Simulation summary

r2SCAN+rVV10 predicts that Sc₇Ni₂Te₂ [#44] (uniaxial strain ε = -3% along [100]) has a N(E) within ~0.4 eV of E_F of 0.803 states/eV per atom, an energy relative to the unstrained structure of 6.579 meV per atom and a uniaxial stress (tension positive) of -3.406 GPa.
TM predicts that Au6BBi2 [Fm-3m] has a volume per atom of 18.5 Å³ per atom.
DFT (LDA) predicts that Ti₈P₂Sb₅As [#42] has a N(E) within ~0.4 eV of E_F of 0.772 states/eV per atom.
BEEF-vdW gives Y₄SnN₅ [#87] a N(E) within ~0.2 eV of E_F of 0.255 states/eV per atom.
r2SCAN+D3(BJ) gives chlorogermane [#36] (at 4 GPa) a lowest optical-branch frequency at the BZ center (negative for an imaginary mode) of 62.49 cm^-1.
When C4H6 (C2/m) is measured, a = 7.159, b = 6.455, c = 4.078 Å (5 K, high-resolution neutron powder diffraction, on the paper's own axes). r2SCAN+D3(BJ) predicts that C4H6 [C2/m] has a lattice constant a of 7.321 Å, a density of 1.035 g/cm³, a mean nearest-neighbour (NN) spacing of 1.115 Å and an interaxial angle β in the conventional cell of 104.3 deg.
rev-vdW-DF2 predicts that PtNb₂S₆ [#12] has a volume per atom of 19.2 Å³ per atom.
DFT-r2SCAN gives Pb₂Hg₂STe₃ [#12] an average Hg-site bond length (6 nearest neighbors) of 3.120 Å.
DFT-r2SCAN predicts that Ga₄As₃P [#215] has a density of 5.029 g/cm³, a mean nearest-neighbour (NN) spacing of 2.408 Å, a lattice constant a of 5.610 Å and an average P-site bond length (4 nearest neighbors) of 2.386 Å.
DFT (LDA) gives InGaMgO₄ [#160] a volume per atom of 11.5 Å³ per atom.
DFT-HSE06 gives Pb3SnO [Pm-3m] (remark: doubtful: it includes the strain energy of another functional's geometry) an E_form of -0.23 eV atom⁻¹.
r2SCAN+D3(BJ) gives C₁₆H₂₂O₈ [#2] a calculated energy band gap of 2.97 eV.
PBEsol+U+SOC predicts that GdVO₃ [#221] (using the PrVO₃ cell parameters) (remark: doubtful) has a maximum local spin moment of 6.863 μB.
SOGGA gives V₂Ru₃Ir₃ [#166] ([0001]–[112̄0] shear strain: +1.8%) a N(E) within ~0.2 eV of E_F of 0.756 states/eV per atom, an energy relative to the unstrained structure of 2.338 meV per atom and a shear stress of 3.119 GPa.
PET-OMat-S (machine-learned potential) gives Zr₃TiSe₈ [#65] (uniaxial strain ε = +1.5% along [010]) an energy relative to the unstrained structure of 2.054 meV per atom and a uniaxial stress (tension positive) of 1.686 GPa.
DFT-r2SCAN gives zircon-type lutetium phosphate [#141] a median photon energy of the optical transitions of 12.20 eV.